Calculated properties

Compound; Space group; System; Method; Result; experiment
monoclinic Ga2Ge2O7; C2/m; keeping the Sc2Ge2O7 lattice; EV93; calculated smallest direct gap 2.111 eV; -
cubic IrTaSi; F-43m; -; BEEF-vdW; volume 17.6 Å³/atom; IrTaSi (Pnma): volume 14.64 Å³/atom (diffraction)